| crystal | space group | system | method | result | expt. |
|---|---|---|---|---|---|
| RbCdIrBr4Cl2 | C2 | - | BEEF-vdW | formation energy from the elements -1.04 eV/atom | - |
| CsLiCd3O4 | Cm | - | r2SCAN | calculated energy band gap 1.43 eV | - |
| ordered LaIn0.5Ga0.5 | Fm-3m | - | LDA | formation energy from the elements -0.53 eV/atom | - |
| FeSi-type RuSi | P213 | (111) in-plane biaxial strain of -1% | r2SCAN | strain-induced change in total energy 4.058 meV/atom; average in-plane stress (tensile positive) -4.865 GPa | - |
| Zr2Pt2GePb | R3m | - | SevenNet-0 (machine-learned potential) | volume per atom 21.6 Å3/atom | - |
| Be2Zn2TeSe3 | C2 | - | HSE06 | volume per atom 21.2 Å3/atom | - |
| orthorhombic CdP2 | - | under biaxial strain of +2.4% in the (001) plane, other dimensions fixed | r2SCAN | calculated minimum direct band gap 1.902 eV | unstrained CdP2 (P43212): band gap = 2.02 eV (single crystal, 293 K) |
| Ta6CN2 | P312 | - | PBEsol | C33 520.1 GPa; C44 174.9 GPa; νH 0.269; longitudinal wave velocity of the polycrystalline aggregate 5.736 km s⁻¹; transverse acoustic velocity vT in polycrystalline form 3.224 km s⁻¹; Debye temperature derived from elastic moduli 451.6 K | - |